At the PBE+U level, RbCaV3O9 (P-6c2) shows a magnetic moment per atom of 0.0 μB/atom. According to PBEsol, pyrolusite (MnO2) (-1.5% biaxial strain parallel to (100), zero out-of-plane strain) has a magnetic moment per atom of 0.0 μB/atom. According to LAK, tetragonal Fe3Pt2Co3 (No. 115) (+1% (001) biaxial strain) has a magnetic moment per atom of 2.0 μB/atom. According to HSE06, rhombohedral GdAlO3 (No. 167) has a magnetic moment per atom of 1.4 μB/atom. At the LAK level, rhombohedral Cr4S3Se3 (No. 146) (ε_[0001] = +0.8%, uniaxial) shows a magnetic moment per atom of 0.0 μB/atom. At the PBEsol level, orthorhombic RuCoPtAg (No. 47) (pressurized to 3 GPa) shows a magnetic moment per atom of 0.8 μB/atom. According to PBE, Fe3C2 (Pnma) has a magnetic moment per atom of 0.8 μB/atom. According to PBE+U, tetragonal Cd4Mn7CoO16 (No. 115) has a magnetic moment per atom of 1.1 μB/atom. At the SCAN level, LiNbO3-type InFeO3 (remark: not the ground state) shows a magnetic moment per atom of 1.0 μB/atom. According to PBE, AuCrSe2 (P-3m1) has a magnetic moment per atom of 0.8 μB/atom. According to PBEsol, rhombohedral CaRu2ZrO6 (No. 155) has a magnetic moment per atom of 0.2 μB/atom. At the PBE level, triclinic Cr3Mn3Ni16Si7 (No. 1) shows a magnetic moment per atom of 0.0 μB/atom. At the PBEsol level, cubic MgCrO3 (No. 221) (fixed MgVO3 cell) shows a magnetic moment per atom of 0.4 μB/atom. According to PBE, monoclinic FeMoSi2 (No. 4) has a magnetic moment per atom of 0.2 μB/atom. According to LDA, rhombohedral BiFeO3 (No. 161) (-1% (0001) biaxial strain) (remark: not the ground state) has a magnetic moment per atom of 0.6 μB/atom. Measurements on BiFeO3 (perovskite) find a saturation moment per atom of 0.01 μB (in a saturating field, 5 K, weak ferromagnetism of canted antiferromagnet, epitaxial film, SQUID magnetometry). According to PBE, tetragonal LiMnAsO4 (No. 82) (ε_[001] = +0.8%, uniaxial) has a magnetic moment per atom of 0.7 μB/atom. According to LDA, MnP-type FeP (Pnma) (remark: not the ground state) has a magnetic moment per atom of 0.2 μB/atom. At the LDA+U level, tetragonal PbMnTiO4 (No. 107) shows a magnetic moment per atom of 0.4 μB/atom. At the vdW-DF level, monoclinic Fe2CoNiB4 (No. 6) (+1% (001) biaxial strain) shows a magnetic moment per atom of 0.2 μB/atom. At the PBE+U level, monoclinic NaVNbO4 (No. 5) shows a magnetic moment per atom of 0.2 μB/atom. At the LDA (VWN) level, cubic AgCuCoSn (No. 216) shows a magnetic moment per atom of 0.0 μB/atom. At the LDA level, Mn2CoNi (Pmmm) (+2% biaxial strain in the (001) plane, other dimensions held) shows a magnetic moment per atom of 0.0 μB/atom. According to vdW-DF2, trigonal MgCoO2 (No. 156) (remark: not the ground state) has a magnetic moment per atom of 0.7 μB/atom. According to PBE+U, tetragonal VF2 (No. 136) (+0.5% (001) biaxial strain) has a magnetic moment per atom of 1.0 μB/atom. At the r²SCAN level, rhombohedral MnV2RuO6 (No. 146) shows a magnetic moment per atom of 0.7 μB/atom. According to LDA, monoclinic Cr2AlBi (No. 4) (+3% (001) biaxial strain) has a magnetic moment per atom of 0.5 μB/atom. According to HSE06, orthorhombic FeCoF4 (No. 65) (ε_[010] = -0.8%, uniaxial) has a magnetic moment per atom of 0.2 μB/atom. At the LDA level, HgMnSSe (Cm) (+4.5% biaxial strain in the (001) plane, other dimensions held) shows a magnetic moment per atom of 0.0 μB/atom. According to optB88-vdW, post-perovskite CaIrO3 (pressurized to 12 GPa) (remark: doubtful) has a magnetic moment per atom of 0.0 μB/atom. Experimentally, CaIrO3 (Cmcm) at ambient pressure has a saturation moment per atom of 0.008 μB (polycrystal, 5 K, SQUID magnetometry). At the revPBE level, CoAu4 (P-1) shows a magnetic moment per atom of 0.0 μB/atom. According to PBEsol, MnCo3PbSn3 (R3) has a magnetic moment per atom of 0.3 μB/atom. At the r²SCAN level, monoclinic NiWO4 (No. 13) (+3% strain along [100], no Poisson relaxation) (remark: not the ground state) shows a magnetic moment per atom of 0.3 μB/atom.